Calculated properties

Y-Rh-In compound Y2Rh2In (No. 71), (010) surface plane, 8.7 Å thick layer; WC (remark: doubtful: it includes the strain energy of another functional's geometry); E_surf 1.67 J m-2
wurtzite-derived Mg2PN3, Co atom occupying a P lattice site (Co_P), with 8.33% cobalt; HSE06; calculated largest spacing between adjacent energy levels near the Fermi level 2.455 eV; calculated energy gap between occupied and unoccupied states 2.455 eV; vs observed: undoped Mg2PN3 (Cmc21): band gap 5.3 eV (powder, N K-edge X-ray emission and absorption spectroscopy)